Simulation summary

crystal & symmetry & system & method & remark & result & lab value \\
\hline
Cu7Ni & Fm-3m, #225 & neutral Ni_Cu defect (next to 12 Cu), 32-atom host supercell & PBEsol & - & mean radial shift ⟨Δr⟩ of the defect's first neighbours (negative if inward) -0.011 Å; largest host-atom relaxation distance 0.011 Å & - \\
HfTiO4 & C2/m & (110) surface, 10.9 Å film & PBE+U & - & ionization potential (IP) 7.1 eV & - \\
Ag5Cl2PS4 & Amm2, #38 & Br_S defect (4-fold site), 1 of 12 replaced & PBE & doubtful & total spin magnetic moment of the cell 1 μB & - \\
Al3As3In3PSb2 & P31m, #157 & - & PBE & - & estimated Vickers hardness (empirical correlation) 4.311 GPa; longitudinal wave speed c_L in a polycrystal 4.472 km s⁻¹; transverse acoustic velocity v_T in polycrystalline form 2.498 km s⁻¹; θ_D from elastic constants 272.8 K & - \\
ReW3 & R-3m, #166 & (0001) surface, film 3.6 angstroms in thickness & EAM (force field) & - & E_surf 3.1 J m⁻² & - \\
GeBi2Sb2Te7 & P3m1 & neutral Sb-on-Te antisite (site 5 of 7), 36-atom cell, from the pure elements & PET-OMat-S (machine-learned potential) & doubtful: it includes the strain energy of another functional's geometry & formation enthalpy 0.8 eV & - \\
PtNiSi2 & Pmn21 & (100) surface, 3.5 Å film & PBE & - & DOS within ~0.2 eV of E_F 0.630 states/eV per atom & - \\
O2Si & Cc, #9 & (010) surface, film 4.3 angstroms in thickness & PBEsol+D3(BJ) & doubtful: it includes the strain energy of another functional's geometry & E_surf 0.7 J m⁻² & O2Si (phase not stated): mean surface energy 0.307 J/m² (silica) \\
rutile (O2Ti) & - & (100) surface, film 9.2 angstroms in thickness & rSCAN & - & ionization potential (IP) 8.2 eV & O2Ti (P42/mnm): ionisation energy 8.2 eV ((110) face) \\
O4SiTi & Cmmm, #65 & - & PBEsol & doubtful & ε_s 103 & Ti0.5Si0.5O2 (alloy): static permittivity 23 (sol-gel film calcined at 600 C, 0.5 kHz to 13 MHz, approximate) \\
O4SrW & C2/c, #15 & neutral V_O defect, 24-atom supercell, referenced to the pure elements & PBEsol & doubtful: it relaxed to a cell whose proportions differ from the given one's by over 8% & formation enthalpy 5.5 eV & - \\
N3TiZr2 & I4/mmm, #139 & (001) surface, film 6.8 angstroms in thickness & PBE & - & E_surf 1.1 J m⁻² & - \\
GeSi5W3 & Fmm2, #42 & (010) surface, film 6.9 angstroms in thickness & LDA & - & workfunction 4.6 eV & - \\
CuPt & C2/m, #12 & (100) surface, film 10.6 angstroms in thickness & r2SCAN & - & workfunction 4.7 eV & - \\
AuSi3Sr & I4mm, #107 & (100) surface, film 4.5 angstroms in thickness & SevenNet-l3i5 (machine-learned potential) & - & E_surf 0.5 J m⁻² & - \\
Cu2LaSi2 & I4/mmm, #139 & Ga_Si defect, 1 of 10 replaced & PBEsol & - & DOS within ~0.4 eV of E_F 0.307 states/eV per atom & - \\